DFT results

Li3NiCoMnO6 (space group C2)
functional: r²SCANh
calculated direct band gap: 3.04 eV

monoclinic AuITe (space group #14)
functional: BEEF-vdW
calculated VBM–CBM gap: 1.0 eV
experimental value: optical gap = 0.9 eV (approximate value, spectral reflectance)

ThS (space group Fm-3m)
functional: r²SCAN, corrected for spin-orbit coupling
formation energy from the elements: -2.0 eV/atom
experimental value: formation enthalpy = -94.5 kcal/mol (single crystal, 298 K)

CsCl-type CdTm
functional: vdW-DF3-opt2
second-order elastic constant C33: 85.5 GPa
second-order elastic constant C44: 48.0 GPa
second-order elastic constant C66: 48.0 GPa

orthorhombic PdSe2 (space group Pbca)
functional: r2SCAN meta-GGA
lattice parameter a: 5.763 Å
b: 5.905 Å
unit-cell parameter c: 8.142 Å
experimental value: a = 5.741, b = 5.866, c = 7.691 Å (powder, on the paper's own axes)

ε-FeSi
functional: DFT (PBEsol)
formation energy from the elements: -0.6 eV/atom
experimental value: formation enthalpy = -76.9 kJ/mol (298 K)

cubic TeZn
functional: MS2
bulk modulus K: 50 GPa
experimental value: bulk modulus = 51 GPa

cubic Bi₄Ce₃Pd₃ (space group #220)
functional: optB86b-vdW
net magnetization: 0.0 μ_B/atom